Simulation summary

Cs4MoO6 (C2, #5)
functional: r²SCAN
enthalpy of formation: -1.81 eV per atom

GeRuO4 (I4_1md, #109)
functional: HSE06
theoretical band gap: 1.96 eV

CsVH3 (Ama2)
functional: r2SCAN+rVV10
theoretical band gap: 0.92 eV

GeNBr (C2, #5)
functional: r2SCAN+rVV10
enthalpy of formation: -0.38 eV per atom

Pt2Te3 (R-3m, #166)
functional: optB86b-vdW
enthalpy of formation: -0.31 eV per atom

BeF2 (beryllium difluoride) (I-43m, #217)
functional: r2SCAN, of the electrons alone
refraction index: 1.233
optical anisotropy Δn: 0.000
experiment: BeF2 (amorphous): refractive index = 1.275 (visible light, printed wavelength doubtful)

HfFe4Co (F-43m)
functional: r²SCAN
magnetic moment: 1.82 μB per atom

SnBaTl2Se4 (I-42m, #121)
functional: r2SCAN+rVV10
cell volume per atom: 30.1 Å^3/atom

ZnLaGe (P6_3/mmc, #194)
functional: PBE
cell volume per atom: 23.4 Å^3/atom

cryolite-type sodium hexafluoroscandate
functional: PBE
crystallographic density Dx: 2.75 g/cm³
formation energy ΔEcp relative to the most competing phases: -43 meV per atom
atomisation energy per atom: 4.69 eV per atom
experiment: density = 2.87 g/cm³ (β, X-ray density, X-ray diffraction)

Mo2WCrO6 (R3, #146)
functional: r2SCAN+U
cell volume per atom: 11.4 Å^3/atom

Ag3PO4 (Cm)
functional: r²SCAN
cell volume per atom: 14.0 Å^3/atom
experiment: Ag3PO4 (P-43n): volume = 13.68 Å³/atom (diffraction)

InZnMn6C2 (Fm-3m, #225)
functional: r²SCAN
magnetic moment: 0.00 μB per atom

BeCrO4 (beryllium chromate) (I-4, #82)
functional: r²SCAN
enthalpy of formation: -2.11 eV per atom

Co3NaS4 (P-3m1, #164)
functional: r²SCAN
cell volume per atom: 16.9 Å^3/atom

U4CaO13 (P-1, #2), no spin
functional: r²SCAN
shear modulus G: 44 GPa
elastic modulus (E): 111 GPa

CoK2O3 (Cmcm, #63)
functional: r2SCAN+U
compression modulus: 61 GPa

ordered Cs0.25K0.75F (R-3m, #166)
functional: HSE06
magnetic moment: 0.00 μB per atom

Pt11Ba6Si3 (P3m1, #156), no spin
functional: r²SCAN
enthalpy of formation: -0.92 eV per atom

SnCa5Br6 (C2/m, #12)
functional: r2SCAN+rVV10
crystallographic density Dx: 3.40 g/cm³
formation energy ΔEcp relative to the most competing phases: 33 meV per atom
atomisation energy per atom: 3.84 eV per atom

CsGaO2 (Fd-3m)
functional: r²SCAN
optical dielectric constant calculated with r2SCAN: 3.22

ordered RbNa0.5Li0.5Te (P-4m2, #115), gap: HSE06, wavelength: 589, thickness: 500
functional: an independent-particle absorption spectrum (r2SCAN+rVV10, shifted to HSE06's gap)
theoretical absorption onset relative to the band gap: 0.07 eV
variation of the optical absorption onset with polarisation: 0.19 eV
absorption coefficient at 589 nm: 0.00 per μm
theoretical maximum solar cell efficiency for a film 500 nm thick: 3.7 %
n(589 nm): 2.18
589 nm birefringence: 0.015

Lu4In2O9 (C2/m)
functional: HSE06
theoretical band gap: 3.88 eV

Mn4Co2GaGe (C2)
functional: r²SCAN
remark: the magnetic order is undecided
max. atomic moment: 3.46 μ_B
saturation magnetisation μ_0M_s: 1.87 T
absolute spin polarisation at the Fermi level: 12 %
energy of the lowest non-ferromagnetic order relative to the ferromagnetic state: 0.0 meV per magnetic atom

Ir2CsGe2 (I4/mmm, #139)
functional: r²SCAN
magnetic moment: 0.00 μB per atom

Cu4La2Ba3O11 (I4mm, #107)
functional: r²SCAN
crystallographic density Dx: 6.47 g/cm³
atomisation energy per atom: 5.17 eV per atom
total DOS at the Fermi energy: 0.33 per eV per atom

Ba2Pb (Pnma), start: r²SCAN
functional: G₀W₀@r2SCAN
minimum direct gap from r²SCAN-based G₀W₀: 0.43 eV
minimum direct gap minus fundamental gap from G0W0 on top of r2SCAN: 0.00 eV

beta-sodium ferrite
functional: r2SCAN+rVV10
max. atomic moment: 3.52 μ_B
saturation magnetisation μ_0M_s: 0.00 T
energy of the lowest non-ferromagnetic order relative to the ferromagnetic state: -414 meV per magnetic atom
experiment: ordered moment = 4.2 μB (β, for Fe, 290 K); NaFeO2 (R-3m): saturation moment per atom = 1.25 μB (in a saturating field, pulsed-field magnetization to 25 T)

Pb2Rb2S3 (I2_13, #199)
functional: r2SCAN+rVV10
shear modulus G: 2 GPa
elastic modulus (E): 6 GPa

BeLiRbF4 (P6_3, #173)
functional: DD-r2SCANH with spin-orbit coupling
theoretical band gap: 13.45 eV

LuLi3O3 (Pm-3m, #221)
functional: a fit to the RPA's screening (on r2SCAN's bands)
range-separation parameter of the model dielectric function: 1.31 Å⁻¹

ordered Ba0.5Ca0.5Hg2P2 (I-4m2, #119)
functional: r²SCAN
enthalpy of formation: -0.51 eV per atom